DFT results

SrSbSe$_2$F in Pca2$_1$, No. 29 was studied in r2SCAN+rVV10, where its atomic volume equals 24.9 A^3/atom. Sn4AsSe3 in Pm-3m was studied in r2SCAN+rVV10, where its atomic volume equals 25.8 A^3/atom. Within r2SCAN+rVV10, NiW$_2$Se$_4$Cl$_2$ in P$\bar{3}$m1, No. 164 is found to have an atomic volume of 20.3 A^3/atom. Within DFT-r2SCAN, SnSi$_2$N$_2$ in Cmc2$_1$, No. 36 is found to have an atomic volume of 16.1 A^3/atom. Within r2SCAN+rVV10, Ba$_3$BiN in R$\bar{3}$m, No. 166 is found to have an atomic volume of 33.6 A^3/atom. Within DFT-r2SCAN, LuHfN$_2$ in P4/nmm, No. 129 (NSP calculation) is found to have an atomic volume of 12.3 A^3/atom. Within DFT-r2SCAN, Al$_{28}$Si$_6$P$_{21}$ in P$\bar{4}$m2, No. 115 is found to have an atomic volume of 20.2 A^3/atom. Within r2SCAN+rVV10, GaPSe2S2 in C2 is found to have an atomic volume of 24.0 A^3/atom. As measured, MoP (P-6m2) has a volume of 14.35 Å³/atom (diffraction). Within r2SCAN+D4, molybdenum monophosphide (MoP) in P$\bar{6}$m2, No. 187 is found to have an atomic volume of 14.3 A^3/atom. When PbSeO3 (P21/m) is measured, the volume is 16.00 Å³/atom (diffraction). lead(II) selenite (PbSeO$_3$) in P4$_1$, No. 76 was studied in DFT-r2SCAN, where its atomic volume equals 16.2 A^3/atom. Within DFT-r2SCAN, WReB$_4$ in Pmmn, No. 59 is found to have an atomic volume of 9.3 A^3/atom. Within DFT-r2SCAN, RhBi$_3$ in Im$\bar{3}$, No. 204 is found to have an atomic volume of 28.5 A^3/atom. Li$_3$AlAs$_2$ in I$\bar{4}$2d, No. 122 was studied in DFT-r2SCAN, where its atomic volume equals 17.7 A^3/atom. Within r2SCAN+rVV10, HgBe4Te5 in I-4m2 is found to have an atomic volume of 24.7 A^3/atom. TaAs$_4$O$_8$F in P4mm, No. 99 was studied in DFT-HSE06, where its atomic volume equals 18.3 A^3/atom. ZnGeTeO$_6$ in P321, No. 150 was studied in DFT-r2SCAN, where its atomic volume equals 10.5 A^3/atom.